At the r2SCAN+rVV10 level, the (201) surface of CuI [C2/m] shows a surface energy of 0.1 J/m2.
At the Boltzmann equation in PET-MAD, on a structure that the potential relaxed and DFT didn't level, ZnGa3ON3 [P3m1] (temperature: 300, grain: 20) shows a direction-averaged κL for 20 nm grains at 300 K from the phonon BTE with an MLIP of 11.54 W m-1 K-1.
According to Boltzmann equation in r2SCAN+rVV10, gold gallium selenide (AuGaSe₂) [Ibam] (temperature: 300) has an average lattice thermal conductivity at 300 K from the Boltzmann transport equation with r2SCAN of 4.06 W m-1 K-1, a lowest principal lattice thermal conductivity at 300 K from the phonon Boltzmann equation with r2SCAN force constants of 1.06 W m-1 K-1, a max/min LTC anisotropy at 300 K (DFT-r2SCAN + BTE) of 5.76, a ⟨Γ/ω⟩ (phonon BTE, r2SCAN, 300 K) of 1.57 % and a relative coherence contribution to the lattice thermal conductivity at 300 K (BTE, r2SCAN) of 1.33 %.
At the HSE06 level, orthorhombic La₂TiO₅ shows a net magnetization of 0.0 μB/atom.
At the Eliashberg theory (on r2SCAN's linear response, with PBEsol's spin-orbit correction) level, the Nb-W compound Nb₃W [P4/mmm] (spin-orbit: if heavy) shows a clean-limit coherence length (r2SCAN, with any SOC correction) of 32 nm, a relative spread of the superconducting gap over the Fermi surface (r2SCAN, with any SOC correction) of 43 % and a λ × mean-squared phonon energy from r2SCAN (SOC correction included, if any) of 312 meV².
According to PBEsol, Ca₂Y₃Bi₄Hf₃O₈ [Amm2] has a mean atomic volume of 18 A^3/atom.
According to r2SCAN, nickel platinum selenide (NiPt₂Se₃) [P4₂/mbc] has an enthalpy of formation of -0.3 eV atom⁻¹.
Experiment gives Na2Si2O5 (orthorhombic, Pbcn) a refractive index of 1.5 (at 589 nm, lower of two listed indices). According to r2SCAN, of the electrons alone, at long wavelengths, disodium disilicate [I4₁] has a n_max − n_min of 0.002 and a real part of the refractive index of 1.495.
According to r2SCAN, CaAg2S2 [P-3m1] has a B0 of 66 GPa.
At the r2SCAN+rVV10 level, a (101) slab of MgSb₂S₄ [Pnma] shows a surface energy of 0.5 J/m2.
At the HSE06 level, BeGeN₂ [Pmc2₁] shows an enthalpy of formation of -0.7 eV atom⁻¹.
At the r2SCAN+rVV10 level, a (001) slab of diantimony tritelluride [Pnma] shows an ionisation energy of 4.9 eV.
According to strained cells' stresses (r2SCAN), lutetium yttrium carbide (Lu₃YC₃) [R3c] (temperature: 600, bands: hse06, carriers: holes, doping: 19) has a P-wave modulus (AMSET input) of 152 GPa.
According to r2SCAN, a (210) slab of nickel beryllium silicide (NiBeSi) [Pnma] (spin-restricted) has a surface energy of 0.9 J/m2.
In experiments on AlAsO4 (low-quartz type, P3121), the bulk modulus is 36 GPa (single crystal, single-crystal X-ray diffraction in diamond-anvil cell). According to r2SCAN, aluminum orthoarsenate [P2/c] has a B0 of 247 GPa.
At the r2SCAN+rVV10 level, LiMg4Pd4GeSb3 [R3m] shows a photon-energy span of the optically clear window above the lowest-lying plasmon mode of 0.24 eV, a width of the photon-energy range with indefinite permittivity of 0.00 eV, a CIE 1976 a,b chroma of 56, a CIE L* of 51, an a* of 53 and a b* of -17.
According to HSE06, gallium aluminum arsenide (GaAl₄As₅) [R3m] has a calculated smallest valence-to-conduction band separation at the same k-point of 2.02 eV.
According to fully quasi-harmonic phonons in HSE06 (with r2SCAN's k-mesh correction), Mg3Ta6O11 [P-3m1] has a full-QHA orientation-averaged linear expansion coefficient αL at 300 K with the HSE06 hybrid functional of 5.4 ×10⁻⁶ K⁻¹.
At the r2SCAN level, potassium strontium thorium fluoride (K₃Sr₅ThF₁₇) [Pm] shows a mean atomic volume of 16 A^3/atom.
According to r2SCAN0, HgSi₂O₅ [Pbcn] has an enthalpy of formation of -2.4 eV atom⁻¹.
At the r2SCAN level, a (110) slab of titanium boride (TiB₁₂) [Fm3̄m] shows a surface energy of 2.2 J/m2.
At the r2SCAN level, a (211) slab of C15 GdCo₂ shows a surface energy of 1.5 J/m2.
At the r2SCAN+U level, Cs₆Ni₅O₉(O₂) [P1̄] shows a calculated smallest valence-to-conduction band separation at the same k-point of 0.58 eV and a calculated Eg (with SOC) of 0.57 eV.
At the r2SCAN level, the Ti-W-Al compound Ti₂WAl [P4/mmm] shows a mean atomic volume of 16 A^3/atom.